- SnSO4, sheet, -0.5% biaxial strain in its plane: DFT (PBEsol) ionization energy 8.04 eV
- Ruddlesden-Popper Sr3Fe2O6 (I4/mmm), -1.2% biaxial strain in the (110) plane: rigid-ion Morse (force field) energy relative to the unstrained structure 3.177 meV atom⁻¹, half-trace of the in-plane stress tensor (compression negative) -3.104 GPa
- spinel Y2CdS4: DFT (PBEsol) lowest q = 0 optical phonon frequency ν_opt (minus sign if imaginary) 52.94 cm-1, birefringence (ne − no) 0.000
- trigonal ordered CuIn0.5Ga0.5O2 (P-3m1): DFT (PBE) GH 41.59 GPa, VRH Young's modulus 112.8 GPa, elastic stiffness coefficient c11 171.4 GPa, elastic stiffness coefficient c12 78.09 GPa, elastic stiffness coefficient c13 94.90 GPa
- TiWO5 (Amm2): PET-OMat-S (machine-learned potential) (remark: without LO-TO splitting) highest phonon wavenumber at q = 0 (without LO–TO splitting) 806 cm-1
- trigonal YScLa2O6 (P-3m1): hybrid DFT (HSE06) computed bandgap 3.18 eV
- orthorhombic ordered Zr0.5Ti0.5H (Pmmm), +2% biaxial strain in the (010) plane, other dimensions held: PET-OMAD-S (machine-learned potential) energy relative to the unstrained structure 6.686 meV atom⁻¹, half-trace of the in-plane stress tensor (compression negative) 4.652 GPa
- MgCd2S2Se (P3m1): hybrid DFT (HSE06) computed bandgap 2.43 eV
- tetragonal Mn3PtC (P-4m2): DFT (r2SCAN) density of states within about 0.4 eV of the Fermi energy 0.415 states/eV per atom, max. atomic spin moment ms 3.534 μ_B
- MnFePtCo (P4mm): MACE-MPA-0 (machine-learned potential) lowest q = 0 optical phonon frequency ν_opt (minus sign if imaginary) 111.1 cm-1
- orthorhombic ordered Ge0.75Si0.25O2 (Immm), -3.6% uniaxial strain along [100], other dimensions held: rigid-ion Morse (force field) energy relative to the unstrained structure 23.97 meV atom⁻¹, applied uniaxial stress (σ > 0 for tension) -24.43 GPa
- hexagonal HfWN2 (P-6m2), +4.5% biaxial strain in the (0001) plane, other dimensions held: DFT (PBEsol) density of states within about 0.2 eV of the Fermi energy 0.396 states/eV per atom, average Fermi velocity 2.977 10⁵ m/s, energy relative to the unstrained structure 92.76 meV atom⁻¹, half-trace of the in-plane stress tensor (compression negative) 28.07 GPa
- Sc2Ru3Co3C2 (P-4m2): revPBE atomic volume 12.5 A^3/atom
- Ba3BPO7 (P63mc): DFT (PBEsol) harmonic average of the effective mass of holes over crystal directions 1.913 mₑ
- C54-TiSi2: DFT (LDA) atomic volume 13.6 A^3/atom [measured: volume 14.14 Å³/atom (diffraction)]
- trigonal MoRhIr2 (P3m1): SevenNet-0 (machine-learned potential) bulk modulus B0 289 GPa
- Fe3Co4PtPd4 (Pmm2), on the lattice of Fe3Co4PtNi4: vdW-DF-C09 net magnetization 1.35 μB per atom
- monoclinic ordered Sn1.5Ge1.5N4 (Pm), +2.25% biaxial strain in the (100) plane: DFT (PBE) unit-cell parameter a 8.415 Å, unit cell dimension b 3.359 Å, lattice constant c 8.729 Å, ρ_calc 5.364 g/cm^3, average nearest-neighbor distance ⟨dNN⟩ 1.925 Å, minimum first-shell coordination distance d_min of Sn 2.016 Å
- tetragonal MgGeO3 (I4/mcm): rigid-ion Morse (force field) atomic volume 9.8 A^3/atom [measured: MgGeO3 (C2/c): volume 10.88 Å³/atom (293 K, diffraction)]
- cubic Na2O (Pn-3m), on the lattice of Ag2O: LDA (VWN) computed lowest direct band-gap energy E_dir 0.758 eV
- h-BN (P63/mmc), -0.75% uniaxial strain along [0001]: rev-vdW-DF2 lowest q = 0 optical phonon frequency ν_opt (minus sign if imaginary) 37.11 cm-1
- BaSrHf2O6 (P4/mmm), at 2.5 GPa: DFT (PBE) volumetric change -1.519 %
- LaAl2 (P6/mmm): DFT (r2SCAN) atomic volume 24.6 A^3/atom
- tetragonal GdCr2Ge2 (I4/mmm): PET-OMat-S (machine-learned potential) E_f -0.33 eV/atom
- monoclinic Ba2BiTaO6, +0.5% biaxial strain in the (001) plane: DFT (PBEsol) energy relative to the unstrained structure 0.401 meV atom⁻¹, half-trace of the in-plane stress tensor (compression negative) 0.924 GPa
- LaBiAl2O6 (I-42m), on the lattice of LaYAl2O6: hybrid DFT (HSE06) computed lowest direct band-gap energy E_dir 3.984 eV
- orthorhombic SrPbTi2O6 (Pmm2): DFT (PBE) (remark: without LO-TO splitting) highest phonon wavenumber at q = 0 (without LO–TO splitting) 742 cm-1
- orthorhombic PbSnSSe (Pmm2), +3% shear strain between [010] and [100]: DFT (PBEsol) (remark: without LO-TO splitting) highest phonon wavenumber at q = 0 (without LO–TO splitting) 139 cm-1
- SnS, two-dimensional structure: BLYP ionization energy 4.16 eV
- SnO, two-dimensional structure, +1% biaxial strain in its plane: vdW-DF-cx (remark: without LO-TO splitting) highest phonon wavenumber at q = 0 (without LO–TO splitting) 587 cm-1
- tetragonal ordered InP0.5Sb0.5 (P-4m2): PET-OMAD-S (machine-learned potential) atomic volume 23.6 A^3/atom
- TmFe6Ga6 (Immm): DFT (PBE) E_f -0.32 eV/atom